First-principles data

Calculations on Cu2Ca2AsSb (P-6m2) with GGA-PBEsol yield a computed band gap of 0.00 eV.
With GGA-PBEsol, we obtain for NaRbAsH (P3m1) a lowest optical phonon at the zone centre (negative if imaginary) of 62.36 cm⁻¹.
Calculations on AlY2Si3 (Imm2) with PET-OMat-S (machine-learned potential) (remark: without LO-TO splitting) yield a highest zone-center phonon frequency of 458 cm-1.
With r²SCAN, we obtain for Hf4NiZn (Cmmm) a density of 12.46 g/cm³, a mean distance to the nearest neighbour of 2.833 Å, a lattice constant a of 4.462 Å, a lattice constant b of 11.20 Å, a lattice constant c of 4.469 Å and a mean distance from the Ni site to its 12 nearest neighbours of 2.942 Å.
With PBEsol+U, we obtain for indium vanadate (InVO4) (F-43m) a volume of 26.9 Å³/atom. In experiments on InVO4 (Cmcm), the volume is 13.53 Å³/atom (diffraction).
Calculations on Mg3Y2Hf (P4/mmm) with GGA-PBEsol yield an elastic constant C33 of 57.30 GPa, an elastic constant C44 of 53.95 GPa and a Poisson's ratio (Hill average) of 0.296.
With WC, we obtain for Ba2YTaO6 (C2/m) (remark: without LO-TO splitting) a highest zone-center phonon frequency of 810 cm-1.
Calculations on ZrAuAsO5 (C2/c) with GGA-PBEsol (remark: doubtful) yield a hole mass (harmonic mean over directions) of 3.565 m_e.
Calculations on Zr2HfN (C2) with GGA-PBEsol yield a formation energy of -1.03 eV/atom.
With HSE, we obtain for PtPdF6 (R-3) (+0.5% [0001] uniaxial strain) (remark: doubtful: it relaxed to a cell whose proportions differ from the given one's by over 8%) a computed band gap of 0.00 eV.
With SG4, we obtain for Cs2SeF2Cl4 (I4/mmm) (+0.75% [110] uniaxial strain) a computed band gap of 2.65 eV.
Calculations on GaInSb2 (Pmc2_1) with MS1 (remark: doubtful: it includes the strain energy of another functional's geometry) yield a formation energy of -0.11 eV/atom.
With PET-OMat-S (machine-learned potential), we obtain for TiZrSi (Fmmm) a lowest optical phonon at the zone centre (negative if imaginary) of 145.0 cm⁻¹.
With GGA-PBEsol, we obtain for TlCdInI5Br (P1) a mean electronic relative permittivity of 5.389 and a long-wavelength refractive index (mean over directions) of 2.321.
With r²SCAN, we obtain for Al3VNb2 (C2/m) a volume of 15.8 Å³/atom.
Calculations on AgCuMg2Ba2 (Imma) with r²SCAN+SOC yield a density of states within about 0.4 eV of the Fermi level of 0.710 states/eV per atom.